First-principles data

MoVSSe₃ (No. 156) by rev-vdW-DF2 -> density 5.881 g/cm³, mean distance to the nearest neighbour 2.471 Å, lattice constant a 3.271 Å, lattice constant c 12.67 Å, mean distance from the V site to its 6 nearest neighbours 2.481 Å
MoTaS₃Se (No. 156), (0001) plane strained biaxially by +1% by rev-vdW-DF2 -> density of states within about 0.2 eV of the Fermi level 0.426 states/eV per atom
HgCdSTe (No. 160), (0001) plane strained biaxially by +1.5% by PET-OMAD-S (machine-learned potential) (remark: without LO-TO splitting) -> highest zone-center phonon frequency 253 cm-1
Mg₄SSeTe₂ (No. 111) by PET-OMat-S+D3(BJ) (machine-learned potential) -> elastic constant C44 17.83 GPa, Poisson's ratio (Hill average) 0.367, longitudinal speed of sound in a polycrystal 4.305 km/s, transverse speed of sound in a polycrystal 1.973 km/s, elastic Debye temperature 217.6 K
h-ScN (No. 194), starting from the wurtzite structure by DFT-PBE -> density 3.623 g/cm³, mean distance to the nearest neighbour 2.150 Å, lattice constant a 3.724 Å, lattice constant c 4.499 Å, shortest distance from Sc to another atom 2.150 Å; vs experiment: ScN (phase not stated): density = 4.21 g/cm³ (theoretical density, cubic)
SnPbSSe (No. 38), -2% strain applied along the [100] axis by GLLB-SC -> mean electron effective mass 0.22 m_e
Al₈Fe₄Lu (No. 139) by DFT-PBE -> formation energy -0.43 eV/atom
ordered Zn₀.₅Cd₀.₅Te (No. 160) by MACE-MPA-0 (machine-learned potential) -> volume 33.2 Å³/atom
CoMnP (No. 189), (0001) plane strained biaxially by +1.2% by PET-OMat-S (machine-learned potential) -> volume 11.5 Å³/atom; vs experiment: unstrained CoMnP (Pnma): volume = 11.68 Å³/atom (diffraction)
GeSi3C3Sn (P3m1), -1% uniaxial strain along [1-100] by DFT-PBEsol (remark: doubtful) -> lattice constant c 11.48 Å, shortest distance from Ge to its first shell of neighbours 2.285 Å, longest distance from Ge to its first shell of neighbours 2.289 Å
PtZrSe₄ (No. 10), [001]–[010] shear strain: +2.25% by SevenNet-0+D3(BJ) (machine-learned potential) -> energy relative to the unstrained cell 0.492 meV/atom, shear stress 0.319 GPa
SnPbSeTe (No. 123), (001) plane strained biaxially by -3% by DFT-PBE -> energy relative to the unstrained cell 24.23 meV/atom, mean in-plane stress, positive in tension -4.334 GPa
Zn₅Mg₂O₇ (No. 8), (001) plane strained biaxially by +1.2% by SevenNet-0 (machine-learned potential) -> energy relative to the unstrained cell 2.369 meV/atom, mean in-plane stress, positive in tension 2.542 GPa
PdFe₃ (No. 164) by PET-OMat-S (machine-learned potential) -> shear modulus (Hill average) 85.75 GPa, Young's modulus (Hill average) 214.0 GPa, elastic constant C11 302.9 GPa, elastic constant C12 116.5 GPa, elastic constant C13 50.61 GPa, elastic constant C33 251.1 GPa
ordered Hf₀.₂₅Zr₀.₇₅O₂ (No. 115), (001) plane strained biaxially by -1.5% by DFT-PBE -> strain normal to the (001) plane 0.702 %
Ta3Zr2CrN6 (P3m1) by DFT-PBEsol -> formation energy -1.14 eV/atom
Al₃PAs₂ (No. 119) by DFT-HSE06 -> calculated band gap 2.11 eV
CsCl-type CoAl by DFT-PBE -> density 6.157 g/cm³, mean distance to the nearest neighbour 2.469 Å, lattice constant a 2.851 Å, mean distance from the Al site to its 8 nearest neighbours 2.469 Å; vs experiment: density = 6.04 g/cm³, a = 2.863 Å (B2)
PtSTe (No. 10), Pm-ordered, unlike-pair fraction 67% by PBE+D3(BJ) -> density of states within about 0.4 eV of the Fermi level 0.313 states/eV per atom, energy relative to the P21/m order -6.640 meV/atom
SiO₂ (No. 5), -1% strain applied along the [010] axis by DFT-PBEsol (remark: doubtful) -> hole mass (harmonic mean over directions) 4.615 m_e
AuBr, 2D sheet by DFT-HSE06 -> calculated smallest direct gap 1.328 eV
Lu2InGaSe6 (P-6m2) by DFT-PBEsol -> volume 26.3 Å³/atom
CaHgAsI (Pmm2) by PBE+SOC (remark: doubtful) -> hole mass (harmonic mean over directions) 1.946 m_e
R8 Si (No. 148), -0.5% strain applied along the [0001] axis by DFT-r2SCAN -> energy relative to the unstrained cell 0.207 meV/atom, uniaxial stress, positive in tension -0.710 GPa
BaSrHf2O6 (Fm-3m) by DFT-PBEsol -> lowest optical phonon at the zone centre (negative if imaginary) -127.5 cm⁻¹, mean electronic relative permittivity 4.581, long-wavelength refractive index (mean over directions) 2.140, birefringence (extraordinary less ordinary index) 0.000
Al₂PbCeO₆ (No. 155), (0001) plane strained biaxially by -3.6% by DFT-PBE -> volume 10.5 Å³/atom
ordered In₀.₂₅Ga₀.₇₅N (No. 8), (100) plane strained biaxially by +1% by CHGNet 0.3.0 (machine-learned potential) -> energy relative to the unstrained cell 1.845 meV/atom, mean in-plane stress, positive in tension 2.310 GPa
MAX-phase AlTi₂N, (0001) plane strained biaxially by -3% by DFT-PBE -> density of states within about 0.2 eV of the Fermi level 0.450 states/eV per atom, energy relative to the unstrained cell 26.78 meV/atom, mean in-plane stress, positive in tension -11.42 GPa
Al₄Ni₃Co (No. 146) by BLYP -> density of states within about 0.2 eV of the Fermi level 0.646 states/eV per atom
Hf2ZrTiO8 (Cm), -3% biaxial strain in the (010) plane by DFT-r2SCAN -> hole mass (harmonic mean over directions) 2.532 m_e, mean in-plane stress, positive in tension -12.45 GPa
Nb3WMo3 (R3m), +2% biaxial strain in the (0001) plane by DFT-r2SCAN -> volume 17.5 Å³/atom
Sb₂SSeTe (No. 160), (0001) plane strained biaxially by -0.75% by r2SCAN+rVV10 -> energy relative to the unstrained cell 0.981 meV/atom, mean in-plane stress, positive in tension -0.733 GPa